indium monosulfide, two-dimensional (2D) nanosheet by HSE06@PBE -> calculated minimum direct band gap 2.494 eV
rorisite (CaFCl) by PBE0@PBE -> calculated minimum direct band gap 8.214 eV
rhombohedral NaCuNb2O6 (sodium copper niobium oxide) [R3, no. 146] by mBJ -> calculated minimum direct band gap 0.545 eV
wurtzite zinc sulfide [P6_3mc, no. 186], -2.4% uniaxial deformation along [11-20] by PBEsol+D3(BJ) -> calculated minimum direct band gap 2.441 eV [expt.: unstrained ZnS (2H, P63mc): band gap = 3.91 eV (2 K, gap at Gamma)]
La4Se3S2O2 [Amm2] by AM05 -> calculated minimum direct band gap 1.031 eV
ScVAs2Br2 [Pm], +0.5% uniaxial strain along [010] by GW (G0W0@PBE) -> calculated minimum direct band gap 1.054 eV
tetragonal Ga2Al2B3As7 [I-4m2, no. 119], -1.2% uniaxial deformation along [100] by DFT-LDA -> calculated minimum direct band gap 0.572 eV
In3PSb2 [Imm2], +1.5% uniaxial strain along [100], other dimensions held by MS2 (remark: doubtful: the gap is so narrow that the bands may be crossed or inverted) -> calculated minimum direct band gap 0.034 eV
trigonal CaBe2As2 (calcium beryllium arsenide) [P-3m1, no. 164] by DFT-LDA -> calculated minimum direct band gap 1.274 eV
α-quartz SiO2 [P3121], -0.75% biaxial strain in the (0001) plane by r²SCAN -> calculated minimum direct band gap 6.545 eV [expt.: unstrained SiO2 (P42/mnm): optical gap = 8.75 eV (single crystal, 290 K, optical absorption threshold)]
tetragonal SnSiC2 [P-4m2, no. 115] by GW (G0W0@PBE) -> calculated minimum direct band gap 2.668 eV
tetragonal hafnium titanate [I-4m2, no. 119], pressure: 3 GPa by GGA-PBEsol -> calculated minimum direct band gap 2.538 eV
monoclinic MgZn7Te8 (magnesium zinc telluride) [Pm, no. 6], +1.6% uniaxial deformation along [100] by GGA-PBEsol -> calculated minimum direct band gap 1.206 eV
monoclinic Mo4Se3Te5 [Pm, no. 6], biaxial ε∥ = -1%, (001) plane by HSE06@PBE -> calculated minimum direct band gap 1.343 eV
hexagonal gallium phosphide by GW (G0W0@PBE) -> calculated minimum direct band gap 2.170 eV [expt.: GaP (P63mc): band gap = 2.19 eV (nanostructure, film, 10 K, photoluminescence excitation)]
monoclinic SiGe [C2/c, no. 15], pressure: 1.5 GPa by HSE06@PBE -> calculated minimum direct band gap 1.194 eV
Hf2GeSiO8 [I-4m2] by B3LYP -> calculated minimum direct band gap 7.165 eV
α-lead tin fluoride by HSE06@PBE -> calculated minimum direct band gap 4.245 eV [expt.: PbSnF4 (fluorite, Fm-3m): band gap = 3.5 eV (quenched to room temperature)]
hexagonal SnSSe [P6_3mc, no. 186], biaxial ε∥ = +1.6%, (0001) plane by GW (G0W0@PBE) -> calculated minimum direct band gap 1.446 eV
orthorhombic YAlZrO5 (yttrium aluminum zirconium oxide) [Amm2, no. 38], pressure: 6 GPa by HSE -> calculated minimum direct band gap 5.255 eV
cubic K3SbTe4 [I-43m, no. 217] by GGA-PBEsol -> calculated minimum direct band gap 0.212 eV
InGaAl2N4 [I-4], at 5 GPa by GW (G0W0@PBE) -> calculated minimum direct band gap 3.481 eV
orthorhombic GeSi2O6 [C222, no. 21] by GGA-PBEsol -> calculated minimum direct band gap 4.465 eV
monoclinic Ge2SiN4 [Cc, no. 9], (001) in-plane biaxial strain of +1.5%, no out-of-plane cell relaxation by PBE0@PBE -> calculated minimum direct band gap 4.563 eV
trigonal HfSn3S7Se [P3m1, no. 156], lattice fixed to that of TiSn3S7Se by PBE+D3(BJ) -> calculated minimum direct band gap 1.313 eV
Pb3ZrTi2O9 [P-3m1] by GGA-PBE -> calculated minimum direct band gap 2.254 eV
rhombohedral HfSiC2 [R3m, no. 160] by WC -> calculated minimum direct band gap 1.211 eV
germanium monoxide, two-dimensional (2D) nanosheet by GGA-PBEsol -> calculated minimum direct band gap 2.131 eV
rhombohedral SnSi7C8 [R3m, no. 160] by GGA-PBE -> calculated minimum direct band gap 2.260 eV
orthorhombic K2LiVS4 (potassium lithium vanadium sulfide) [Fddd, no. 70], biaxial ε∥ = +2%, (001) plane by HSE -> calculated minimum direct band gap 2.658 eV
MgZnO2 [P3m1], +3.6% biaxial strain in the (0001) plane by HSE06@PBE -> calculated minimum direct band gap 3.338 eV [expt.: MgZnO2 (alloy, P63mc): band gap = 4.5 eV (film)]
orthorhombic boron nitride [Fmm2, no. 42], -2% uniaxial deformation along [001] by HSE06@PBE -> calculated minimum direct band gap 5.985 eV [expt.: BN (hexagonal (layered), P63/mmc): smallest direct gap = 6.42 eV (film, 300 K, photocurrent excitation spectroscopy)]